{"compound": "CaPdPtGe2", "space_group": "#119", "system": "neutral vacancy on the germanium sublattice (VGe), 25-atom host supercell", "method": "SOGGA", "density of states within about 0.4 eV of the Fermi level [states/eV per atom]": 0.437}
{"compound": "Zr3Ru2Si4", "space_group": "C2/m", "method": "HSE", "theoretical band gap [eV]": 0.00}
{"compound": "ZrTaC2(010) surface", "space_group": "#12", "system": "8.0 Å thick film", "method": "BLYP", "density of states within about 0.2 eV of the Fermi level [states/eV per atom]": 0.360}
{"compound": "SrMgSn", "space_group": "Pnma", "method": "PET-OMat-S (machine-learned potential)", "volume [Å³/atom]": 29.9, "measured": "volume 29.35 Å³/atom (diffraction)"}
{"compound": "Hf2CN4", "space_group": "P-3m1", "method": "GGA-PBEsol", "theoretical smallest direct gap [eV]": 2.656}
{"compound": "PdNiCu4", "space_group": "P4/mmm", "system": "(101) surface, 10.2 Å film", "method": "HSE", "work function [eV]": 4.50}
{"compound": "CsAuSe3(110) surface", "space_group": "#15", "system": "11.0 Å thick film", "method": "PET-OMat-S+D3(BJ) (machine-learned potential)", "surface energy [J/m2]": 0.29}
{"compound": "TiIrPt2", "space_group": "#123", "system": "neutral titanium antisite on the platinum site (TiPt), vs. pure elements, 32 atoms/cell", "method": "r²SCAN", "formation energy [eV]": -0.49}
{"compound": "LaMnAl3", "space_group": "#221", "method": "r²SCAN", "lattice constant a [Å]": 4.609}
{"compound": "LaYSc2O6(110) surface", "space_group": "#31", "system": "9.3 Å thick film", "method": "GGA-PBEsol", "theoretical band gap [eV]": 3.32}
{"compound": "BaMg11Zn", "space_group": "#2", "method": "HSE", "density of states within about 0.4 eV of the Fermi level [states/eV per atom]": 0.392}
{"compound": "Sr4Zn2N2AsP", "space_group": "#6", "method": "r²SCAN", "volume [Å³/atom]": 22.2}
{"compound": "CaLaPd2As2", "space_group": "P-3m1", "method": "PET-OMat-S (machine-learned potential)", "formation energy [eV/atom]": -1.12}
{"compound": "Ba3O2(110) surface", "space_group": "#109", "system": "8.2 Å thick film", "method": "TM", "remark": "doubtful: it includes the strain energy of another functional's geometry", "surface energy [J/m2]": 0.31}
{"compound": "Ca5Mg", "space_group": "#187", "system": "neutral magnesium antisite on the calcium site (MgCa) (site 2 of 3), 24-atom host supercell", "method": "r²SCAN", "mean outward shift of the defect site's first shell of neighbours [Å]": -0.173, "largest shift of a host atom [Å]": 1.096}
{"compound": "HfSSe", "space_group": "C2/c", "system": "sheet, 2 layers", "method": "r²SCAN", "electron affinity [eV]": 5.04}